Calculated properties

* Ag3Sb in #59, +1.5% biaxial strain in the (010) plane: MS0 volume 19.1 Å³/atom [measured: unstrained Ag3Sb (Pmmn): volume = 19.03 Å³/atom (diffraction)]